First-principles data

formula, symmetry, case, functional, remark, result, experiment
AuGaNI, No. 160, -, r²SCAN, -, density of states within about 0.2 eV of the Fermi level 0.293 states/eV per atom, -
SiMo4Ge7, Pm, -, PET-OMAD-S (machine-learned potential), -, bulk modulus 171 GPa, -
InWO3, No. 221, -, GGA-PBEsol, -, volume 12.4 Å³/atom, -
Sn2Ge2Se3Te, No. 123, -, WC, -, volume 25.2 Å³/atom, -
Y6MoO12, No. 148, -, GGA-PBE, doubtful, hole mass (harmonic mean over directions) 2.418 m_e, -
FeCo2Si, Fm-3m, -0.5% biaxial strain in the (001) plane, GGA-PBE, -, mean Fermi velocity 2.907 10⁵ m/s; largest spin moment on one atom 2.831 μB, "unstrained FeCo2Si (L2_1 full Heusler, Fm-3m): ordered moment = 2.6 μB (for Fe, 300 K, XMCD at L2)"
CeLaTe6, -, "two-dimensional structure, -1% in-plane biaxial strain", r²SCAN, doubtful, density of states within about 0.2 eV of the Fermi level 0.321 states/eV per atom; spin polarisation near the Fermi level 44.56 %; largest spin moment on one atom 0.873 μB, -
Mg3CdS4, No. 215, -, GLLB-SC, -, computed band gap 4.74 eV, -